First-principles data

[GGA-PBEsol] La2CuAu3Sn4 (space group P-4m2): electronic density of states near the Fermi level (within about 0.2 eV) = 0.394 states/eV per atom
[r²SCAN] tetragonal CaCrS2 (space group P4/nmm): volume = 21.8 Å^3/atom
[HSE] tetragonal Ba4Bi2S (space group I4/mmm): theoretical lowest direct bandgap = 0.977 eV
[GGA-PBEsol] monoclinic Fe2Pd5 (space group C2/c), -2.4% uniaxial strain along [010], other dimensions held: electronic density of states near the Fermi level (within about 0.4 eV) = 0.849 states/eV per atom, near-E_F spin polarization = -53.06 %, maximum local spin moment = 3.098 Bohr magnetons, stress along the uniaxial loading direction (positive for tension) = -7.938 GPa
[r²SCAN] YGaGe (space group P63/mmc): volume = 20.5 Å^3/atom
[r²SCAN] Ag2SnGeSi2P6 (space group P1), P1 order with 71% unlike pairs: a = 6.739 Å, cell length b = 6.758 Å, cell length c = 6.837 Å, density ρ = 4.277 g/cc, nearest-neighbor distance averaged over all atoms = 2.303 Å
[GGA-PBEsol] tetragonal HfMn2Cu3 (space group P4/mmm): density ρ = 9.772 g/cc, nearest-neighbor distance averaged over all atoms = 2.561 Å, a = 3.026 Å, cell length c = 8.889 Å, avg. 1NN shell distance (Cu site) = 2.739 Å
[PET-OMAD-S (machine-learned potential)] rhombohedral CdAlPS (space group R3m) (remark: without LO-TO splitting): highest Γ-point phonon frequency = 420 cm⁻¹
[GW (G0W0@HSE06)] Cs2Hg2Br2I3Cl (space group Pm), +0.8% uniaxial strain along [001]: theoretical band gap = 4.34 eV
[r²SCAN] famatinite Cu3SbS4, -1.6% uniaxial strain along [110]: a = 5.328 Å, cell length c = 10.85 Å, density ρ = 4.752 g/cc, nearest-neighbor distance averaged over all atoms = 2.302 Å, shortest S–neighbor distance in the first coordination shell = 2.283 Å, distance from sulfur to the furthest atom in its first coordination sphere = 2.439 Å [observed: unstrained Cu3SbS4 (famatinite, I-42m): a = 5.385, c = 10.754 Å (300 K), density 4.57 g/cm³]
[PET-OMAD-S+D3(BJ) (machine-learned potential)] rhombohedral LaF2I (space group R-3m), -3% biaxial strain in the (0001) plane: volume = 20.2 Å^3/atom
[HSE] tetragonal TaTiSi (space group P4/nmm): theoretical band gap = 0.00 eV
[MACE-MPA-0 (machine-learned potential)] tetragonal ZrFeSi (space group P4/nmm) (remark: doubtful: it relaxed to a cell whose proportions differ from the given one's by over 8%): softest optical mode frequency at q = 0 (negative if unstable) = 126.6 cm⁻¹
[r2SCANh] BaHfPb2O6 (space group P4mm): theoretical band gap = 1.51 eV
[sX-LDA] triclinic C14H12N2O4 (space group P-1), at 6 GPa (remark: doubtful): effective mass of electrons = 2.78 m0
[GGA-PBEsol] tetragonal Sr2Lu2O5 (space group P4/mmm): effective mass of electrons = 0.36 m0
[GGA-PBEsol] cubic SnFe3 (space group Pm-3m): net magnetization = 1.62 Bohr magnetons per atom [observed: SnFe3 (P63/mmc): saturation moment per atom 1.7 μB (single crystal, 2 K, SQUID magnetometry)]
[MACE-MPA-0 (machine-learned potential)] monoclinic BeZnSe2 (space group Pm): volume = 20.5 Å^3/atom
[SOGGA11] Fe2Pd12ZnHg (space group I4/mmm), no spin (remark: doubtful: it includes the strain energy of another functional's geometry): total energy with respect to the ferromagnetically initialised solution = 1204 meV per Fe atom
[r²SCAN] Y6IrO12 (space group R-3): a = 9.763 Å, cell length c = 9.331 Å, density ρ = 5.935 g/cc, nearest-neighbor distance averaged over all atoms = 2.102 Å
[r²SCAN] trigonal Hf2Pd3Si4 (space group P-3m1): enthalpy of formation = -0.29 eV atom⁻¹
[r2SCAN+rVV10] tetragonal CdHg3Te4 (space group I-42m), -1% biaxial strain in the (100) plane: theoretical band gap = 0.00 eV
[r2SCAN+rVV10] cubic Sn3CdS4 (space group P-43m): theoretical band gap = 0.27 eV
[OFR2] tetragonal Pt2CoAl3 (space group P4/mmm), on the lattice of Rh2CoAl3: electronic density of states near the Fermi level (within about 0.2 eV) = 0.376 states/eV per atom, near-E_F spin polarization = -12.49 %, maximum local spin moment = 0.836 Bohr magnetons
[r²SCAN] MgZrPt4Ga2 (space group Amm2): electronic density of states near the Fermi level (within about 0.2 eV) = 0.328 states/eV per atom
[r²SCAN] SrCu3Si4O12 (space group Im-3) (remark: doubtful): effective mass of electrons = 7.45 m0
[PET-OMat-S+D3(BJ) (machine-learned potential)] hexagonal Hg3S2Se (space group P63mc), +3% biaxial strain in the (0001) plane, other dimensions held: elastic strain energy = 16.44 meV/atom, half-trace of the in-plane stress tensor (compression negative) = 3.023 GPa
[optPBE-vdW] tetragonal VSnO4 (space group I41md), spins parallel: electronic density of states near the Fermi level (within about 0.4 eV) = 0.337 states/eV per atom, near-E_F spin polarization = 97.48 %, maximum local spin moment = 1.002 Bohr magnetons
[GGA-PBEsol] tetragonal MnPt7 (space group I4/mmm), +2.25% uniaxial strain along [001]: volume = 14.9 Å^3/atom
[SOGGA] tetragonal MgNi2Ga (space group P42/mmc): enthalpy of formation = -0.32 eV atom⁻¹
[MS0] trigonal SrTa2O6 (space group P-31m), +1.2% biaxial strain in the (10-10) plane: volume = 14.8 Å^3/atom [observed: unstrained SrTa2O6 (Pnma): volume 13.12 Å³/atom (diffraction)]
[r2SCAN+rVV10] β-Si3N4, -2.4% uniaxial strain along [0001], other dimensions held: effective mass of electrons = 0.67 m0 [observed: Si3N4 (amorphous): electron mass 0.5 m_e (film, approximate value)]